Na4Al3Ge3O12I sodalite: theory against experiment

Volume: calculated: DFT-r2SCAN 16.78 Å³/atom | experiment: 16.79 Å³/atom (diffraction)